{"compound": "(110)-oriented Ge2N2O surface", "space_group": "Cmc21", "system": "19.7 Å thick", "method": "PBE0@PBE", "calculated band gap Eg [eV]": 4.37}
{"compound": "(001)-oriented anatase hafnium dioxide surface", "system": "7.8 Å thick", "method": "HSE06@PBE", "calculated band gap Eg [eV]": 5.51, "expt.": "bulk HfO2 (monoclinic, P21/c): band gap = 5.54 eV (single crystal, optical measurement quoted from earlier work)"}
{"compound": "TiN (titanium(III) nitride)", "space_group": "Immm", "method": "PBE", "calculated band gap Eg [eV]": 0.00, "expt.": "TiN (rock-salt (B1), Fm-3m): band gap = 0 eV (a metal, no gap)"}
{"compound": "low quartz (silicon(IV) oxide)", "system": "(0001) surface plane, 9.1 Å thick", "method": "HSE06", "calculated band gap Eg [eV]": 5.37, "expt.": "bulk SiO2 (quartz, P3121): band gap = 9.0 eV (approximate)"}
{"compound": "loellingite iron diarsenide", "method": "HSE06", "calculated band gap Eg [eV]": 1.24, "expt.": "band gap = 0.2 eV (marcasite/loellingite type, 300 to 550 K, thermal gap, from slope Eg/2kT, resistivity vs temperature)"}
{"compound": "zincblende beryllium telluride", "method": "PBE", "calculated band gap Eg [eV]": 2.03, "expt.": "band gap = 2.8 eV (zinc blende, 300 K, indirect, optical reflection)"}
{"compound": "Hg2P3Cl", "space_group": "C2/c", "method": "PBE0@PBE", "calculated band gap Eg [eV]": 2.31}
{"compound": "K2TaNbO6", "space_group": "P4/mmm", "method": "GW (G0W0 from PBE)", "calculated band gap Eg [eV]": 2.85, "expt.": "KTa0.5Nb0.5O3 (alloy): band gap = 3.6 eV"}
{"compound": "ordered Sb2Se0.5Te2.5", "space_group": "P2/m", "system": "isolated sheet, 2 ML", "method": "HSEsol", "calculated band gap Eg [eV]": 0.68}
{"compound": "Zr3CN2", "space_group": "I4/mmm", "system": "(001) surface, 6.9 Å film", "method": "r2SCAN", "calculated band gap Eg [eV]": 0.00}
{"compound": "ordered Sc0.25Al0.75N", "space_group": "P-43m", "method": "AM05", "calculated band gap Eg [eV]": 3.14}
{"compound": "TiRuGe", "space_group": "P4/nmm", "method": "PBE", "calculated band gap Eg [eV]": 0.00}
{"compound": "Cu2SnS3 (dicopper tin trisulfide)", "space_group": "Cc", "system": "(010) surface plane, 5.7 Å thick", "method": "HSE06", "calculated band gap Eg [eV]": 0.77}
{"compound": "Cs3Cd2PbF9", "space_group": "P-3m1", "method": "HSE06@PBE", "calculated band gap Eg [eV]": 4.70}
{"compound": "Pb2Bi2Te5", "space_group": "Cm", "method": "HSE06@PBE", "calculated band gap Eg [eV]": 0.36}
{"compound": "scacchite (MnCl2)", "space_group": "R-3m", "method": "HSE06", "remark": "not the ground state; doubtful: the step to a band edge, which was taken from another method's bands, may not hold here", "calculated band gap Eg [eV]": 4.48}
{"compound": "(11-20)-oriented InGaAsBi surface", "space_group": "R3m", "system": "6.6 Å thick", "method": "r2SCAN", "calculated band gap Eg [eV]": 0.40}
{"compound": "2H-stannic sulfide", "system": "isolated sheet, 2 ML", "method": "LDA (VWN)", "calculated band gap Eg [eV]": 1.32, "expt.": "SnS2 (P-3m1): band gap = 2.27 eV (monolayer)"}
{"compound": "Li3As", "space_group": "Fm-3m", "system": "(110) surface, 10.8 Å film", "method": "HSE03", "calculated band gap Eg [eV]": 1.44}
{"compound": "ordered MoS0.5Se1.5", "space_group": "Cm", "system": "isolated sheet, 2 ML", "method": "HSE06@PBE", "calculated band gap Eg [eV]": 1.52}
{"compound": "(010)-oriented ordered NiGe0.5Si0.5 surface", "space_group": "P21/m", "system": "5.0 Å thick", "method": "PBE", "calculated band gap Eg [eV]": 0.00}
{"compound": "Lu3ScGa2Al2O12", "space_group": "R3", "method": "PBE0", "calculated band gap Eg [eV]": 6.63}
{"compound": "GaAlSe3", "space_group": "R3c", "method": "PBE", "calculated band gap Eg [eV]": 0.00}
{"compound": "zircon-type hafnium(IV) silicate", "method": "LDA", "calculated band gap Eg [eV]": 5.36, "expt.": "HfSiO4 (amorphous): band gap = 6.0 eV"}